DFT results

Calculations on GaTaOBr4 (C2) with HSE06 yield a calculated minimum direct band gap of 2.37 eV, a calculated band gap with SOC of 1.90 eV and a calculated direct gap E_g,dir with spin-orbit coupling included of 2.26 eV.
With HSE06, we obtain for BaMgSe2 (Cmcm) a calculated minimum direct band gap of 2.97 eV and a calculated band gap with SOC of 2.72 eV.
With HSE06, we obtain for C7H8N2O (P21) a calculated minimum direct band gap of 4.83 eV and a calculated band gap with SOC of 4.62 eV.
With HSE06, we obtain for MnSb2Se4 (C2/m) a calculated minimum direct band gap of 1.51 eV and a calculated band gap with SOC of 1.29 eV. In the lab, MnSb2Se4 (C2/m) shows a band gap of 0.31 eV (powder, infrared diffuse reflectance).
With HSE06, we obtain for C24H20I2N4O10 (P-1) a calculated minimum direct band gap of 2.22 eV, a calculated band gap with SOC of 2.15 eV and a calculated direct gap E_g,dir with spin-orbit coupling included of 2.17 eV.
Calculations on K3LuSb2O6 (P-3m1) with HSE06 yield a calculated minimum direct band gap of 4.23 eV, a calculated band gap with SOC of 3.71 eV and a calculated direct gap E_g,dir with spin-orbit coupling included of 4.16 eV.
Calculations on RbAgBiCl6 (C2) with HSE06 yield a calculated minimum direct band gap of 1.64 eV and a calculated band gap with SOC of 1.53 eV.
Calculations on Ba2VSe3F2 (Pnma) with HSE06 yield a calculated minimum direct band gap of 2.03 eV.
Calculations on ScVO4 (C2/m) with HSE06 yield a calculated minimum direct band gap of 3.96 eV and a calculated band gap with SOC of 3.83 eV. As measured, ScVO4 (I41/amd) has an optical gap of 3.49 eV (77 K, lowest band of the luminescence excitation spectrum).
Calculations on Li3OsO4 (P2/c) with HSE06 yield a calculated minimum direct band gap of 2.72 eV.
Calculations on CsHoZnTe3 (Cmcm) with r2SCAN+rVV10 (remark: 4f levels left out) yield a calculated minimum direct band gap of 1.70 eV, a calculated band gap with SOC of 1.47 eV and a calculated direct gap E_g,dir with spin-orbit coupling included of 1.47 eV. Experiment gives it a band gap of 2.12 eV (orthorhombic, approximate).
Calculations on CsRb2AgF5 (Immm) with HSE06 yield a calculated minimum direct band gap of 1.02 eV.